Computed values

* Al₂CaNi₃ in P6/mmm, at 4 GPa: vdW-DF3-opt1 cell volume per atom 14.2 Å^3/atom
* B₂HfPbSe₆ in R3̄: LDA cell volume per atom 23.9 Å^3/atom
* RuSi in P4/nmm: LDA cell volume per atom 12.9 Å^3/atom
* ZrRhNiGa in F-43m: r2SCAN cell volume per atom 14.9 Å^3/atom
* AuIn2Sn in I-4m2: PET-OMat-S (machine-learned potential) cell volume per atom 24.4 Å^3/atom
* BiInO₄ in Cmcm: PBEsol cell volume per atom 15.3 Å^3/atom
* Co₂Nb in Immm: PBEsol cell volume per atom 12.5 Å^3/atom [expt.: Co2Nb (Fd-3m): volume = 12.95 Å³/atom (diffraction)]
* antifluorite Li₂Po: r²SCAN+rVV10 cell volume per atom 24.6 Å^3/atom
* SiSe2 in I-42d, +2.4% biaxial strain in the (001) plane: PBEsol cell volume per atom 26.0 Å^3/atom [expt.: unstrained SiSe2 (Ibam): volume = 28.25 Å³/atom (diffraction)]
* RbScTe₂ in R3̄m, -1% uniaxial strain along [1-100]: PBEsol cell volume per atom 32.7 Å^3/atom
* BeTe₃Zn₂ in P3m1, at 1 GPa: r2SCAN cell volume per atom 26.1 Å^3/atom
* Ge₂Ni₄PdPt₃Si₂ in I4mm: r2SCAN cell volume per atom 13.1 Å^3/atom
* Al₄CaMg in F4̄3m: r2SCAN cell volume per atom 19.9 Å^3/atom
* Ga₂In₂PSb₃ in P3m1: r²SCANh cell volume per atom 29.2 Å^3/atom
* OSe₅W₂ in I4/mmm: r2SCAN cell volume per atom 26.2 Å^3/atom
* AlAsB₃N₃ in R3m: HSE06 cell volume per atom 8.9 Å^3/atom
* Cd₂MgO₄Zn in R3m: PBEsol cell volume per atom 13.9 Å^3/atom
* CaAuGe in P63/mmc: MACE-MPA-0 (machine-learned potential) cell volume per atom 22.3 Å^3/atom [expt.: CaAuGe (Pnma): volume = 20.76 Å³/atom (diffraction)]
* Cd₃HgSe₂Te₂ in P3m1: LDA cell volume per atom 30.3 Å^3/atom
* Al₅AsP₄ in I4̄m2, -1.2% uniaxial strain along [100]: r2SCAN cell volume per atom 20.8 Å^3/atom
* CsNa₂Sb in Fm3̄m: PET-OMat-S (machine-learned potential) cell volume per atom 33.8 Å^3/atom
* Ba4N2HBr in R-3m, +1.5% biaxial strain in the (0001) plane: r2SCAN cell volume per atom 27.2 Å^3/atom
* TiMo3S6Te2 in P3m1: r²SCAN+D3(BJ) cell volume per atom 19.8 Å^3/atom
* GeSc₂Te in R3̄m: PET-MAD-S 1.6 (machine-learned potential) cell volume per atom 23.3 Å^3/atom
* HgS₂Zn in I4̄2d: PBEsol cell volume per atom 22.0 Å^3/atom
* As₂BeP₂Pb₂Zn in P1: optPBE-vdW cell volume per atom 24.7 Å^3/atom
* AgBa₂O₆Sb in I4/m: HISS cell volume per atom 14.2 Å^3/atom
* Cd₂Pb₂S₃Te in Pm: SCAN+rVV10 cell volume per atom 29.5 Å^3/atom
* zinc-blende ZnS in F-43m: PET-OMat-S (machine-learned potential) cell volume per atom 20.2 Å^3/atom [expt.: volume = 19.09 Å³/atom (diffraction)]
* VZr in P4/nmm: rev-vdW-DF2 cell volume per atom 17.9 Å^3/atom
* CN₂Nb₂Ti in P3̄m1: PBEsol cell volume per atom 10.3 Å^3/atom
* Ca₂HgSe₄Zn in R3m: vdW-DF2 cell volume per atom 33.4 Å^3/atom